First-principles data

Crystal & Space group & System & Method & Remark & Result & measured \\
\hline
In & Im-3m & +2% uniaxial strain along [111] & MS2 & - & calculated band gap 0.00 eV & unstrained In (phase not stated): band gap 0 eV (a metal, no gap) \\
WO3 & P4/nmm & - & PET-OMat-S (machine-learned potential) & - & volume 14.3 Å³/atom & volume 13.83 Å³/atom (diffraction) \\
WRuO4 & Cmmm & +2% (010) biaxial strain, out-of-plane dimension fixed & DFT-PBE & - & density of states within about 0.2 eV of the Fermi level 0.509 states/eV per atom; energy relative to the unstrained cell 17.66 meV/atom; mean in-plane stress, positive in tension 11.70 GPa & - \\
elpasolite Rb2NaAlF6 & - & - & PBE+D3(BJ) & - & electron effective mass 0.49 m_e & - \\
SnSiGe2 & Cm & -3% (100) biaxial strain, out-of-plane dimension fixed & PET-OMAD-S (machine-learned potential) & - & energy relative to the unstrained cell 21.61 meV/atom; mean in-plane stress, positive in tension -4.984 GPa & - \\
GeSi2O6 & C2 & - & AM05 & - & electron effective mass 0.53 m_e & - \\
MnGeSe3 & R3 & - & DFT-PBE & not the ground state & density of states within about 0.2 eV of the Fermi level 0.667 states/eV per atom; largest spin moment on one atom 3.105 μB & - \\
Ba10InAl10Bi & Pmm2 & +2.4% (001) biaxial strain, out-of-plane dimension fixed & DFT (r2SCAN) & - & mean distance to the nearest neighbour 3.202 Å; shortest distance from Bi to its first shell of neighbours 3.567 Å; longest distance from Bi to its first shell of neighbours 3.804 Å & - \\
silver monoxide & P21/c & +0.8% equibiaxial strain in (001) & DFT-PBE & without LO-TO splitting & highest zone-center phonon 521 cm-1 & - \\
Pb2SnTiO6 & P4mm & - & SevenNet-l3i5 (machine-learned potential) & - & volume 13.8 Å³/atom & - \\
Rb4HCl3 & P4/mmm & - & DFT-PBEsol & - & electron effective mass 0.50 m_e & - \\
BaPt2 & Fd-3m & - & MACE-MPA-0 (machine-learned potential) & - & longitudinal speed of sound in a polycrystal 3.293 km/s; transverse speed of sound in a polycrystal 1.661 km/s; elastic Debye temperature 197.5 K & - \\